DFT results

When Cd3Mg2Te5 (No. 160) (+2.4% biaxial strain in (0001), no Poisson relaxation) is calculated with LAK, the theoretical lowest direct bandgap is 1.623 eV. In the lab, Cd0.6Mg0.4Te (alloy, F-43m) shows a band gap of 2.35 eV (film, 5 K).
When Zn2NF (I41/amd) is calculated with LDA, the theoretical lowest direct bandgap is 0.572 eV.
We ran r²SCAN+SOC on C18H4Br4N4S4 (No. 2) (at a pressure of 2 GPa) and found that its theoretical lowest direct bandgap is 1.406 eV.
When SrNiF6 (No. 148) is calculated with r²SCAN, the theoretical lowest direct bandgap is 2.287 eV.
We ran r²SCAN on Ge4SPoTe2 (Fmm2) (+1.6% biaxial strain in the (001) plane) and found that its theoretical lowest direct bandgap is 0.402 eV.
We ran LDA on RbMgAuTe2 (No. 67) and found that its theoretical lowest direct bandgap is 1.906 eV.
We ran GW (G0W0@HSE06) on Mg2Be4Se3Te3 (No. 156) (at the lattice parameters of Cd2Be4Se3Te3) and found that its theoretical lowest direct bandgap is 2.707 eV.
We ran HSE on BaAgTeF (No. 129) (at the lattice parameters of EuAgTeF) and found that its theoretical lowest direct bandgap is 2.479 eV.
When silicon monotelluride (No. 36) (uniaxial strain ∥ [001]: +0.75%) is calculated with HSE, the theoretical lowest direct bandgap is 0.909 eV.
We ran HLE17 on SnAsO4F (No. 12) and found that its theoretical lowest direct bandgap is 2.707 eV.
We ran LDA on SrGa2Te4 (No. 66) and found that its theoretical lowest direct bandgap is 0.518 eV. In experiments on SrGa2Te4 (I4/mcm), the band gap is 0.93 eV (powder, 295 K, diffuse reflectance).
When 4H-zinc monosulfide (No. 186) is calculated with WC, the theoretical lowest direct bandgap is 1.927 eV. Experiment gives it a band gap of 3.85 eV (4H).
We ran GW (G0W0@PBE) on wurtzite cadmium(II) telluride and found that its theoretical lowest direct bandgap is 1.447 eV. In experiments on CdTe (P63mc), the band gap is 1.47 eV (film, UV-Vis absorption).
When In2Ga2STe5 (No. 8) (+4.5% (100) biaxial strain) is calculated with HSE, the theoretical lowest direct bandgap is 0.833 eV, the E_strained − E_unstrained is 20.89 meV atom⁻¹ and the average in-plane normal stress (+ tensile, − compressive) is 2.108 GPa.
When BeP2 (P21/c) (+0.5% biaxial strain in the (010) plane) is calculated with LDA, the theoretical lowest direct bandgap is 1.043 eV.
When Sn4ZnSeTe4 (No. 160) (at the lattice parameters of Pb4ZnSeTe4) is calculated with TASK (remark: doubtful: a control may not isolate what it is meant to, or may not be quite as described), the theoretical lowest direct bandgap is 0.850 eV.
We ran r²SCANh on elpasolite Cs2KGaF6 and found that its theoretical lowest direct bandgap is 8.196 eV.
We ran HSE06+D3(BJ) on As4Te3S3 (Cm) and found that its theoretical lowest direct bandgap is 1.182 eV.
When MgHg4S4Se (No. 44) is calculated with HSE, the theoretical lowest direct bandgap is 0.792 eV.
When MgSc2SnN4 (No. 25) is calculated with r²SCAN+SOC, the theoretical lowest direct bandgap is 1.067 eV.
We ran DD-RSH-CAM on In4Se5S3 (No. 8) (ordering with Cm symmetry, 33% of pairs unlike) and found that its theoretical lowest direct bandgap is 1.152 eV.
We ran HSE06+SOC on Cs3ScF6 (Fm-3m) and found that its theoretical lowest direct bandgap is 8.427 eV.
When CaBiSe2Br (No. 12) (at the lattice parameters of CaBiS2Br) is calculated with GGA-PBEsol, the theoretical lowest direct bandgap is 1.954 eV.
When CdGeO3 (R-3c) (at 20 GPa) is calculated with HSE06+D3(BJ), the theoretical lowest direct bandgap is 3.809 eV.
We ran vdW-DF-cx on MgZn2Cl6 (No. 12) (-0.75% (001) biaxial strain) and found that its theoretical lowest direct bandgap is 4.891 eV.
We ran GW (G0W0@HSE06) on AgNCO (No. 6) and found that its theoretical lowest direct bandgap is 3.712 eV and its median photon energy of the optical transitions is 7.548 eV.
We ran r²SCAN on B-ditantalum pentoxide (uniaxial strain ∥ [100]: -4.5%) and found that its theoretical lowest direct bandgap is 4.006 eV. Measurements on unstrained Ta2O5 (Amm2) find a band gap of 4.0 eV (powder, diffuse reflectance).
When MgCdZn4P4 (No. 12) is calculated with HSE, the theoretical lowest direct bandgap is 0.926 eV.
When calcium squarate (No. 141) (uniaxial strain ∥ [100]: +1.6%) is calculated with HSE, the theoretical lowest direct bandgap is 5.590 eV, the E_strained − E_unstrained is 0.828 meV atom⁻¹ and the stress along the uniaxial loading direction (positive for tension) is 1.446 GPa.
When BaSrAgBi (No. 216) (-1% (111) biaxial strain) is calculated with LAK (remark: doubtful: the gap is so narrow that the bands may be crossed or inverted), the theoretical lowest direct bandgap is 0.530 eV.
We ran r²SCANh on scandium oxyiodide (No. 12) (-3% (100) biaxial strain) and found that its theoretical lowest direct bandgap is 3.282 eV.
We ran HSE on CsRbAg6Te4 (No. 12) (uniaxial strain ∥ [001]: -1.6%) and found that its theoretical lowest direct bandgap is 2.902 eV, its E_strained − E_unstrained is 0.376 meV atom⁻¹ and its stress along the uniaxial loading direction (positive for tension) is -0.186 GPa.